Calculations on SmCuAl (P-62m) with r2SCAN yield a bulk modulus K of 82 GPa.
Calculations on Sr₃Pt₃Si (Pmmn) with r2SCAN yield a theoretical band gap of 0.0 eV.
Calculations on Y₂SiTe (R3̄m) with r2SCAN yield a total magnetic moment per atom of 0.0 μB/atom.
With r2SCAN, we obtain for the (0001) surface plane of SrAl(BO₃)F₂ (P6̄2c) a surface energy per unit area of 0.8 J/m^2.
Calculations on ZrOTe (P4/nmm) with r²SCAN's bands fitted to HSE06's (with spin-orbit coupling) yield a HSE06 band gap of the underlying bands, including spin–orbit coupling of 0.90 eV.
With DD-r²SCANH with spin-orbit coupling, we obtain for CuGa₃P₂Se₂ (Fmm2) an Eg^dir − Eg (DD-r2SCANH) of 0.35 eV.
With r2SCAN, we obtain for WGeAs (C2/m) an upshift of the highest-wavenumber Raman line at 1% compressive linear strain of 12.6 cm⁻¹.
Calculations on Ag2PbSeS2 (Cmc21) with HSE06+D3 yield a total magnetic moment per atom of 0.0 μB/atom.
With r²SCAN with the gap of HSE06, with independent particles, we obtain for Gd2SiI2 (P-3m1) a k_film(193 nm) of 1.82 and an optical constant n of the film at a wavelength of 193 nm of 2.12.
Calculations on Cd2GeSe4 (I-42m) with Boltzmann equation in r²SCAN+rVV10 yield a r2SCAN BTE coherent share of κ_lat at 300 K of 2.48 %, a κL,max/κL,min at 300 K (r2SCAN, BTE) of 1.51, a 300 K lattice thermal conductivity (LTC) in the lowest-κ direction from r2SCAN Boltzmann transport calculations of 2.35 W/mK, a ⟨Γ/ω⟩ (phonon BTE, r2SCAN, 300 K) of 2.04 % and an isotropically averaged lattice contribution to the thermal conductivity at 300 K (vdW-corrected r2SCAN) of 2.75 W/mK.
With r2SCAN, we obtain for TiSn3O8 (Cmmm) a r2SCAN-BTE phonon thermal conductivity at 300 K, maximised over all directions of 28.08 W/mK.
Calculations on La₃SiN (Pnma) (wavelength: 1550, thickness: 10) with PBEsol yield a lowest plasma energy ħω_p over all polarisations of 2.12 eV, a ratio of the two largest principal plasma energies (smaller/larger) of 0.81, a 1550 nm reflectivity of 64 %, a plasmonic figure of merit −ε′/ε″ at 1550 nm of 0.23, a L* value of 76 and a color coordinate a* of 1.
With r2SCAN, we obtain for the (110) surface plane of Co₉Ge₄B₂ (I4̄2m) a surface energy per unit area of 1.6 J/m^2.
Calculations on Zr3C2H (P-3m1) with r2SCAN yield a cell volume per atom of 13 Å^3/atom.
Calculations on GaAlSb2 (I-42d) with strained cells' stresses (r²SCAN+rVV10) yield a P-wave modulus M as provided to AMSET of 101 GPa.
Calculations on Sr₂CoNiGe₂N (Cm) with r2SCAN yield a cell volume per atom of 19 Å^3/atom.
With Meep, on r²SCAN+U with the gap of HSE06, we obtain for Na₃Cu₂FeO₆ (C2/m) an extinction ratio of the wire grid at 248 nm of 7.8 dB and a TM transmittance of the wire-grid polarizer at 248 nm of 40 %.
With DD-r²SCANH, we obtain for orthorhombic BeSiN2 (Pna21) an Eg^dir − Eg (DD-r2SCANH) of 0.17 eV.
Calculations on Al₂GeS (I4̄2d) with Boltzmann equation in r²SCAN+rVV10 yield a r2SCAN BTE coherent share of κ_lat at 300 K of 1.14 %, a κL,max/κL,min at 300 K (r2SCAN, BTE) of 1.03, a 300 K lattice thermal conductivity (LTC) in the lowest-κ direction from r2SCAN Boltzmann transport calculations of 17.51 W/mK, a ⟨Γ/ω⟩ (phonon BTE, r2SCAN, 300 K) of 0.69 % and an average κL at 300 K (BTE, r2SCAN) of 17.67 W/mK.
With r2SCAN, we obtain for PbSb2O6-type strontium metaantimonate (P3̄1m) a total magnetic moment per atom of 0.0 μB/atom.
With r²SCANh, we obtain for Ba₄Nb₂WO₁₂ (R3m) (remark: without LO-TO splitting) an ω_max(Γ) of 891 cm⁻¹.
With r²SCAN+U, we obtain for Mg₃Fe₄V₆O₂₄ (P1) a maximum local magnetic moment of 3.96 μ_B, a saturation magnetization of 0.00 T and an energy of the lowest non-ferromagnetic order relative to the ferromagnetic state of -10.7 meV per magnetic atom.
With r2SCAN, we obtain for LaAuCd (P-62m) a cell volume per atom of 25 Å^3/atom. Experiment gives it a volume of 24.74 Å³/atom (diffraction).
Calculations on the (013) surface of Y4O4S3 (Amm2) with r²SCAN+rVV10 yield a surface energy per unit area of 1.1 J/m^2.
With r2SCAN, we obtain for the (113) surface of Pd8Sn2Ge (P4/mmm) a work function φ of 4.7 eV.
Calculations on Mg₃Nb₂O₈ (C2/m) with r2SCAN yield a shear elastic modulus of 57 GPa and an E of 147 GPa.
Calculations on the (112̄2) surface plane of Nb₂Mn₃Al (P6₃/mmc) with r2SCAN yield a work function φ of 4.1 eV.
Calculations on PN₅S₃F₂ (R3m) with r²SCAN+rVV10 yield a density of 2.29 g/cm3, a decomposition energy (negative if stable) of 510 meV/atom and a cohesive energy of 3.72 eV per atom.
With HSE06, we obtain for K₂GeH₆ (Fm3̄m) a theoretical band gap of 1.9 eV.
With r2SCAN, we obtain for the (021) surface plane of Hf₂ZnN (Cmcm) a surface energy per unit area of 2.2 J/m^2.
Calculations on Mn₅Ga₆ (C2/m) (ISPIN = 1) with r2SCAN yield a density of 8.05 g/cm3, a cohesive energy of 2.73 eV per atom and a N(EF) of 0.929 per eV per atom.
Calculations on the (001) surface plane of LiNd₂S₃ (C2/m) with r2SCAN yield a surface energy per unit area of 0.7 J/m^2.